thortveitite (scandium disilicate) (space group C2/m, No. 12)
functional: hybrid DFT (HSE06)
bulk modulus in HSE06: 174 GPa
shear modulus in HSE06: 80 GPa
Young's modulus in HSE06: 207 GPa
measured: Young's modulus 229 GPa (beta (type C), ceramic, 300 K, nanoindentation)

CuFNbO3 (space group P-1, No. 2)
functional: hybrid DFT (HSE06)
bulk modulus in HSE06: 89 GPa
shear modulus in HSE06: 45 GPa
Young's modulus in HSE06: 115 GPa